DFT results

| formula | space group | system | method | remark | result | lab value |
|---|---|---|---|---|---|---|
| Hf6N2O | No. 162 | external pressure of 5 GPa | MACE-MPA-0 (machine-learned potential) | - | atomic volume 15 Å3/atom | - |
| CoFe | R-3m | - | DFT-r2SCAN | - | atomic volume 11 Å3/atom | CoFe (Pm-3m): volume = 11.66 Å³/atom (diffraction) |
| HgSiTe | No. 31 | - | DFT-PBEsol | without LO-TO splitting | highest optical phonon frequency at Γ 228 cm^-1 | - |
| calcite CaCO3 | No. 167 | (10-10)-plane biaxial strain: +2.25% | DFT (LDA) | - | atomic volume 12 Å3/atom | unstrained CaCO3 (R-3c): volume = 12.20 Å³/atom (diffraction) |
| BeZn2 | No. 139 | - | PET-OMat-S (machine-learned potential) | - | second-order elastic constant C44 2.28 GPa; VRH Poisson's ratio 0.423 | - |
| NbAs2 | No. 12 | (100)-plane biaxial strain: +3% | rev-vdW-DF2 | - | strain energy per atom 23.07 meV/atom; mean biaxial stress (tension positive) 6.359 GPa | - |
| Mg3Cd2Se5 | I-4m2 | - | PBEsol+D3 | - | atomic volume 27 Å3/atom | - |
| Ta6CuSn | Pm-3 | - | DFT-HSE06 | doubtful: the average over energy may be far from the value at the Fermi level itself, and can even change the other way | D(E) averaged from about 0.2 eV below to about 0.2 eV above EF 0.979 states/eV per atom | - |
| Cu2AlGaO4 | P-6m2 | 2 + 2 superlattice | DFT-r2SCAN | - | atomic volume 10 Å3/atom | - |
| Sc3IrGa2AlGe2 | Amm2 | - | MS-B86bl | - | enthalpy of formation -0.9 eV atom⁻¹ | - |
| HfCuPd3Zn | R3m | - | DFT-HSE06 | - | calculated electronic band gap 0.0 eV | - |
| ilmenite-type NaNbO3 | R-3 | - | DFT-HSE06 | - | calculated electronic band gap 5.7 eV | NaNbO3 (Pbcm): band gap = 3.78 eV (295 K, spectroscopic ellipsometry) |
| rutile HfO2 | - | (001)-plane biaxial strain: +2% | DFT-r2SCAN | without LO-TO splitting | highest optical phonon frequency at Γ 776 cm^-1 | unstrained HfO2 (monoclinic, P21/c): highest zone-centre phonon = 774 cm⁻¹ (highest Raman-active mode, Raman spectroscopy) |
| BaCaCuIn | R3m | - | PET-OMat-S (machine-learned potential) | - | softest optical mode frequency at q = 0 (negative if unstable) 61.47 cm^-1 | - |
| chalcopyrite GaAlAs2 | - | - | PET-MAD-S 1.6 (machine-learned potential) | - | average κL at 300 K 37.34 W/m·K; phonon thermal conductivity perpendicular to the c-axis at 300 K 37.73 W/m·K; κL,c(300 K) 36.58 W/m·K; κl,avg (300 K, no isotope scattering) 37.87 W/m·K | Al0.5Ga0.5As (alloy, F-43m): thermal conductivity = 11 W/(m K) (alloy) |
| KCs2BP2 | No. 139 | - | DFT-PBEsol | - | calculated electronic band gap 1.0 eV | - |